Computed values

With vdW-DF3-opt2, we obtain for Zn2MoO4(TeO3) in P21 an atomic volume of 14.2 Å3/atom. Experimentally, it has a volume of 14.14 Å³/atom (293 K, diffraction).

With BLYP, we obtain for BaEr2ZnO5 in Pnma an atomic volume of 14.4 Å3/atom. Experimentally, it has a volume of 13.61 Å³/atom (diffraction).

With GGA-PBEsol, we obtain for Ba2HgS5 in Pnma a formation energy per atom of -1.20 eV per atom.

With HSE06, we obtain for CuSO4·5H2O in P-1 a unit-cell edge length a of 5.961 Å, a unit-cell edge length b of 6.052 Å, a lattice parameter c of 11.062 Å, a lattice angle α of 77.77 °, a lattice angle β of 82.21 ° and an interaxial angle gamma of 73.18 °. As measured, it has a = 5.968, b = 6.096, c = 10.637 Å (single crystal, 100 K, single-crystal X-ray diffraction, on the paper's own axes).

Calculations on SrGa2S4 in Fddd (using the r²SCAN-relaxed structure) with r2SCAN with spin-orbit coupling yield a calculated VBM–CBM gap of 3.27 eV. As measured, it has a band gap of 4.4 eV (orthorhombic).

With r2SCAN+D4, we obtain for EuPO4 in P21/c a net magnetic moment μ of 1.00 μ_B/atom.

With PBE0, we obtain for phenakite-type Li2MoO4 a unit-cell edge length a of 14.360 Å and a lattice parameter c of 9.569 Å. When it is measured, a = 14.318, c = 9.576 Å (150 K, diffraction).

With G0W0@r2SCAN, we obtain for α-Ge (using the r²SCAN-relaxed structure) a calculated VBM–CBM gap of 0.90 eV.

Calculations on rhombohedral LaAlO3 in R-3c with GGA-PBE yield an atomic volume of 11.2 Å3/atom. Experiment gives LaAlO3 (R-3c) a volume of 10.85 Å³/atom (diffraction).

With HSE06, we obtain for NbBr5 in P-1 a formation energy per atom of -0.99 eV per atom. Measurements on NbBr5 (phase not stated) find a formation enthalpy of -556.1 kJ/mol (298 K).

Calculations on α-GeS with GGA-PBEsol yield an atomic volume of 19.6 Å3/atom. In experiments on it, the volume is 20.54 Å³/atom (diffraction).

Calculations on defect chalcopyrite CdIn2Te4 with r2SCAN+D4 yield a formation energy per atom of -0.49 eV per atom.

With vdW-DF-cx, we obtain for corundum-type Ti2O3 in R-3c a rigidity modulus μ of the isotropic aggregate of 88.9 GPa, a polycrystalline Young's modulus E of 236 GPa, a ν_iso of 0.328, a single-crystal elastic constant C11 of 349 GPa, a single-crystal elastic constant C12 of 175 GPa and a single-crystal elastic constant C13 of 174 GPa. Experiment gives Ti2O3 (R-3c) a shear modulus of 93.92 GPa (α-Al2O3 type, 300 K, Hill average of single-crystal constants, ultrasonic pulse) and a Poisson's ratio of 0.303 (α-Al2O3 type, 300 K, Hill average of single-crystal constants, ultrasonic pulse).

With GGA-PBEsol, we obtain for BaZnOS in Cmcm a formation energy per atom of -1.86 eV per atom.

With MS2, we obtain for BaCuTeF in P4/nmm a unit-cell edge length a of 4.385 Å and a lattice parameter c of 9.374 Å. As measured, it has a = 4.43, c = 9.371 Å (cell quoted from ICSD entry 245624).

Calculations on orthorhombic PdS2 in Pbca with LDA yield a unit-cell edge length a of 5.456 Å, a unit-cell edge length b of 5.519 Å and a lattice parameter c of 7.012 Å. Experiment gives PdS2 (Pbca) a = 5.46, b = 5.541, c = 7.531 Å (powder, on the paper's own axes).

With RPBE, we obtain for BaNd2ZnO5 in I4/mcm (remark: of the electrons alone, at long wavelengths) an optical refractive index of 2.18 and a double refraction of 0.0171.

With HSE06, we obtain for CsGdHgSe3 in Cmcm (after r2SCAN+rVV10 structural relaxation) a calculated VBM–CBM gap of 2.36 eV. Experimentally, it has a band gap of 2.54 eV (orthorhombic, single crystal, (010) face).

With G0W0@r2SCAN, we obtain for CsCdAuS2 in Cmme (after r2SCAN+rVV10 structural relaxation) a calculated VBM–CBM gap of 3.59 eV. When CsCdAuS2 (phase not stated) is measured, the band gap is 3.0 eV.

Calculations on Cr2GaC in P63/mmc with HSE06 yield a unit-cell edge length a of 2.991 Å and a lattice parameter c of 12.890 Å. Measurements on it find a = 2.884, c = 12.605 Å (powder XRD).

Calculations on CrB in Cmcm with vdW-DF-cx yield an atomic volume of 8.2 Å3/atom. As measured, it has a volume of 8.55 Å³/atom (diffraction).

Calculations on TlTaS3 in Pnma with RPBE (remark: it relaxed far from the starting structure) yield an atomic volume of 30.8 Å3/atom. Experimentally, TlTaS3 (Pnma) has a volume of 22.97 Å³/atom (diffraction).

Calculations on wolframite-type MnWO4 with HSE06 yield an atomic volume of 11.6 Å3/atom. As measured, MnWO4 (P2/c) has a volume of 11.58 Å³/atom (diffraction).

Calculations on luberoite (Pt5Se4) (using the r²SCAN-relaxed structure) with RPA yield an energy of cohesion of 4.49 eV per atom.